Calculated properties

formula & space group & case & theory & mean atomic volume [Å³ per atom] & lab value \\
\hline
CuTa & P$\bar{6}$m2, No. 187 & - & DFT-LDA & 14 & - \\
nichromite (nickel(II) chromite) & - & - & DFT (PBEsol) & 10 & volume 10.24 Å³/atom (302 K, diffraction) \\
Ba$_{2}$O$_{6}$TiZr & Fm$\bar{3}$m, No. 225 & +1% uniaxial strain along [110] & r2SCAN meta-GGA & 14 & - \\
Bi$_{2}$PbTe$_{4}$ & I$\bar{4}$m2, No. 119 & - & GFN1-xTB (tight binding) & 32 & - \\